BLYP run on spinel CdIn2O4 in Fd-3m finished: volume = 14.9 Å³/atom; vs measured: volume 13.75 Å³/atom (diffraction)
vdW-DF3-opt2 run on chalcopyrite GaCuSe₂ finished: volume = 22.2 Å³/atom; vs measured: volume 21.76 Å³/atom (293 K, diffraction)
GGA-PBEsol run on MnP-type IrSi in Pnma finished: volume = 14.0 Å³/atom; vs measured: volume 13.99 Å³/atom (diffraction)
optB86b-vdW run on colquiriite AlCaLiF₆ finished: volume = 11.7 Å³/atom; vs measured: volume 11.57 Å³/atom (diffraction)
vdW-DF-cx run on B2 RhHf finished: volume = 16.9 Å³/atom; vs measured: volume 16.80 Å³/atom (diffraction)
r²SCAN+D4 run on C14 Laves phase Fe₂Ta finished: volume = 13.4 Å³/atom
rVV10 run on tetragonal Au₂Ho in I4/mmm finished: volume = 21.5 Å³/atom; vs measured: volume 20.15 Å³/atom (diffraction)
BLYP run on Ag5SbS4 in Cmc21 (remark: it relaxed far from the starting structure) finished: volume = 26.4 Å³/atom; vs measured: volume 20.87 Å³/atom (diffraction)